Computed values

r2SCAN predicts that lanthanum dititanate (La2Ti2O7) [C2/m, no. 12] (remark: without LO-TO splitting) has a highest phonon wavenumber at q = 0 (without LO–TO splitting) of 847 cm⁻¹. MS0 gives discandium carbide (Sc2C) [R-3m, no. 166] (at the lattice parameters of Y2C) an electronic density of states near the Fermi level (within about 0.2 eV) of 0.836 states/eV per atom and a Fermi velocity averaged over the Fermi surface of 1.780 10⁵ m/s. r2SCAN predicts that HfLi4S4 [I-42m, no. 121] has a hole eff. mass (directional harmonic avg.) of 1.615 m0. PET-OMat-S+D3(BJ) (machine-learned potential) gives ZnSiN2 [R-3m] an elastic constant C44 of 34.17 GPa, a VRH Poisson's ratio of 0.338, a vL (polycrystal) of 8.072 km/s, a vt (polycrystal) of 3.997 km/s and a Debye characteristic temperature from elastic data of 653.1 K. rVV10 gives Cu2Rh4WMo [Cmmm, no. 65] a calculated band gap of 0.00 eV. PBEsol predicts that Sr5BaSSe3Te2 [Cm, no. 8] (ε_[100] = -2.4%, uniaxial) has a softest optical mode frequency at q = 0 (negative if unstable) of 47.44 cm⁻¹. PET-MAD-S 1.6 (machine-learned potential) predicts that K4AuCl3 [Pm-3m] has a bulk elastic modulus of 16 GPa. r2SCAN+rVV10 predicts that ordered VS0.5Te1.5 [P-3m1, no. 164] has a volume per atom of 24.0 Å^3/atom. r2SCAN+D3(BJ) gives KSnSe3 [P-1] a CBM effective mass of 0.48 m0. r2SCAN+D3(BJ) gives TiPt2Se5Te [Cm] (remark: without LO-TO splitting) a highest phonon wavenumber at q = 0 (without LO–TO splitting) of 306 cm⁻¹. B1WC gives tungsten diselenide (WSe2) [R3m, no. 160] (at the lattice parameters of WS2) a calculated direct gap Eg,dir of 2.346 eV. In experiments on WSe2 (P63/mmc), the smallest direct gap is 1.69 eV (as the energy of the A exciton, extrapolated to 0 K, by reflectance contrast spectroscopy, on a flake 20 nm thick). HSE06 gives AgCuHgSnS4 [I-4] (+1.5% biaxial strain in the (100) plane, other dimensions held) a calculated direct gap Eg,dir of 0.778 eV, an energy relative to the unstrained structure of 3.995 meV atom⁻¹ and an average in-plane stress (σxx + σyy)/2 (tensile > 0) of 1.804 GPa. r2SCAN predicts that Y2SiSe [R-3m] (on the lattice of Sc2SiSe) has a mean nearest-neighbour (NN) spacing of 2.730 angstrom and an Y-site bond length averaged over the 6 nearest neighbours of 2.744 angstrom. r2SCAN+D3(BJ) predicts that 1T-tantalum diselenide [P-3m1, no. 164] (ε_[11-20] = -0.8%, uniaxial) has a softest optical mode frequency at q = 0 (negative if unstable) of 154.4 cm⁻¹. HSE06 gives Ag2CdZrS4 [I-42m] (-1.5% biaxial strain in the (100) plane) a volume per atom of 24.7 Å^3/atom. HSE06 predicts that ordered Sr0.25Ca0.75Ag2 [Cm, no. 8] has a ΔEf of -0.25 eV/atom. PET-OMAD-S (machine-learned potential) predicts that GaRuY [P-6m2, no. 187] has a GH of 35.77 GPa, a Young's modulus (Voigt–Reuss–Hill average) of 96.60 GPa, an elastic constant C11 of 188.8 GPa, an elastic constant C12 of 137.8 GPa, an elastic constant C13 of 66.60 GPa and an elastic constant C33 of 117.9 GPa. PBEsol predicts that CdCaK2Sb2 [P-4m2, no. 115] (ε_[100] = +1.2%, uniaxial) has a calculated band gap of 0.73 eV. HSE06 predicts that ZrV2O4 [Imma] (on the lattice of TiV2O4) has a total magnetic moment per atom of 0.00 μB/atom. RS-DDH gives PbSrS2O8 [P-3m1, no. 164] a calculated band gap of 7.14 eV. LDA gives AgKSe [P4/nmm, no. 129] a calculated direct gap Eg,dir of 0.327 eV. BEEF-vdW gives Cd3PCl3 [Pm, no. 6] a volume per atom of 31.3 Å^3/atom. Experimentally, Cd3PCl3 (P-3m1) has a volume of 25.71 Å³/atom (diffraction). HSE06 gives sodium disulfide (NaS) [Immm, no. 71] a ρ of 1.933 g/cm^3, a mean nearest-neighbour (NN) spacing of 2.489 angstrom, a cell length a of 4.339 angstrom, a lattice constant b of 5.640 angstrom, a unit cell dimension c of 7.732 angstrom and a Na-site bond length averaged over the 6 nearest neighbours of 2.889 angstrom. In the lab, NaS (α, Na2O2 type, P-62m) shows a density of 2.01 g/cm³. PBEsol predicts that AlMn2V [Fm-3m, no. 225] (remark: doubtful) has a total magnetic moment per atom of 0.49 μB/atom. When it is measured, the saturation moment per atom is 0.455 μB (L2_1). r2SCAN predicts that AlN [R3m] (-1.6% uniaxial strain along [0001]) has a softest optical mode frequency at q = 0 (negative if unstable) of 147.1 cm⁻¹, a lattice thermal conductivity at 300 K, averaged over x, y and z of 234.5 W/mK, a 300 K lattice thermal conductivity (LTC) transverse to the c axis of 258.4 W/mK and a mean κ_lat of the monoisotopic crystal at T = 300 K of 234.8 W/mK. In the lab, unstrained AlN (P63mc) shows a thermal conductivity of 260 W/(m K) (substrate ceramic) and a thermal conductivity of 180 W/(m K) (substrate ceramic). GAM gives NiZr2P [Amm2, no. 38] a ΔEf of -0.81 eV/atom. r2SCAN gives Sc2Te3 [R-3c] a ΔEf of -1.42 eV/atom. rSCAN predicts that Pb3Ge5 [R3m, no. 160] (remark: doubtful: it includes the strain energy of another functional's geometry) has a ΔEf of 0.20 eV/atom. rVV10 predicts that ScSb3Se4Te2 [Pm, no. 6] has a GH of 19.58 GPa, a Young's modulus (Voigt–Reuss–Hill average) of 49.67 GPa, a VRH Poisson's ratio of 0.268 and a hole eff. mass (directional harmonic avg.) of 0.191 m0. r2SCAN predicts that strontium aluminate (SrAl2O4) [Fd-3m, no. 227] has a ρ of 4.209 g/cm^3, a mean nearest-neighbour (NN) spacing of 2.015 angstrom, a cell length a of 8.657 angstrom and an Al-site bond length averaged over the 6 nearest neighbours of 1.979 angstrom. RPA@r2SCAN gives Cr5Ti [C2/m, no. 12] a ΔEf of 0.00 eV/atom. N12 predicts that RhPt [R-3m, no. 166] has a basal-plane resistivity scaling figure of merit (ρ0λ) of 3.583 10⁻¹⁶ Ω m² and a bulk resistivity × MFP, c direction of 3.458 10⁻¹⁶ Ω m².